Calculated properties

| formula | symmetry | functional | formation energy per atom [eV per atom] | experimental value |
|---|---|---|---|---|
| antifluorite Na2O | - | DFT-HSE06 | -1.2 | formation enthalpy -418 kJ/mol (298 K, NIST-JANAF thermochemical tables) |
| AlB2-type NbB2 | P6/mmm | optB88-vdW | -0.7 | formation enthalpy -60 kcal/mol, or -0.867 eV/atom (298 K) |
| Nb3Br8 | R-3m | optB86b-vdW | -1.0 | - |
| pyrite-type ZnS2 | - | revTPSS | -0.4 | - |
| orthorhombic SiP | - | BEEF-vdW | -0.2 | formation enthalpy -61.9 kJ/mol (298 K) |
| rhombohedral LaAlO3 | R-3c | DFT-r2SCAN | -3.6 | formation enthalpy -1801.6 kJ/mol, or -3.7345 eV/atom (perovskite, 298 K) |
| Heusler Co2MnSi | - | r2SCAN+D4 | -0.5 | formation enthalpy -0.4394 eV/atom (powder, 298 K, high-temperature direct synthesis calorimetry) |
| L12 Mn3Ir | Pm-3m, no. 221 | DFT-PBE | -0.2 | - |
| Zn2MoO4(SeO3) | P2_1, no. 4 | DFT-PBE | -1.5 | - |
| KEuGeS4 | P2_1, no. 4 | rev-vdW-DF2 | -1.2 | - |
| GaBr3 | P21/c | DFT-PBE | -0.8 | GaBr3 (phase not stated): formation enthalpy -386.6 kJ/mol (298 K) |
| c-Hf3N4 | - | HSEsol | -1.8 | - |
| orthorhombic CaCl2 | Pnnm, no. 58 | DFT-PBEsol | -2.5 | formation enthalpy -795.8 kJ/mol, or -2.749 eV/atom |
| D022 TiAl3 | - | DFT-HSE06 | -0.4 | formation enthalpy -145.2 kJ/mol (from fcc Al and alpha-Ti) |
| KIO4 | I41/a | HSE06+D3 | -0.7 | formation enthalpy -112.8 kcal/mol (298 K) |
| Cd4As2I3 | Pa-3 | vdW-DF3-opt2 | -0.3 | - |